Simulation summary

CH7N7O4 (Pc, no. 7), biaxially strained by -1% in the (001) plane; r2SCAN+D4; average volume per atom: 8.9 Å³ per atom [expt.: unstrained CH7N7O4 (Pc): volume = 9.59 Å³/atom (293 K, diffraction)]
Ag2UF8 (silver uranium fluoride) (I4/mmm, no. 139); r²SCAN; average volume per atom: 16.0 Å³ per atom
Ti3MoRu2 (P4/mmm); GAM (remark: without LO-TO splitting); top zone-centre optical mode: 348 cm-1
HgBe4Se2Te3 (R3m, no. 160); r²SCAN; average volume per atom: 22.7 Å³ per atom
LaGaN2 (lanthanum gallium nitride) (P3_121, no. 152); r²SCAN; conduction-band effective mass: 0.92 m0
WFe3Si2 (tungsten iron silicide) (P4/mmm, no. 123), at p = 3 GPa; PBEsol+DMFT; largest lasting magnetic moment of any d shell in the paramagnetic regime: 0.168 Bohr magnetons; maximum instantaneous local moment of a d shell: 1.640 Bohr magnetons; mass enhancement m*/m: 1.256
HfZr5O6 (hafnium zirconium oxide) (P-62m, no. 189); SevenNet-0 (machine-learned potential); ΔEf: -2.49 eV/atom
Co2Cu5Ni5 intermetallic (C2/m, no. 12); r²SCAN; calculated E_gap: 0.00 eV
GaAl3P3Bi (R3m, no. 160); r²SCAN; calculated E_gap: 0.51 eV
delta-GaSe (P63mc), +2.4% uniaxial strain along [1-100]; rev-vdW-DF2; calculated lowest direct band-gap energy E_dir: 0.458 eV [expt.: GaSe (P63mc): band gap = 3.0 eV (film, 2 layers, 77 K, scanning tunnelling spectroscopy)]
AlGeS3 (P-31m, no. 162); r2SCAN+D3(BJ); mass density: 3.245 g/cm^3; average nearest-neighbor distance: 2.271 Å; lattice constant a: 6.021 Å; c lattice constant: 6.384 Å; average distance from the Al site to its 6 nearest neighbors: 2.457 Å
Ti4Te3SeH4I4 (R3m, no. 160), using the Hf4Te3SeH4I4 cell parameters; rVV10; calculated lowest direct band-gap energy E_dir: 1.070 eV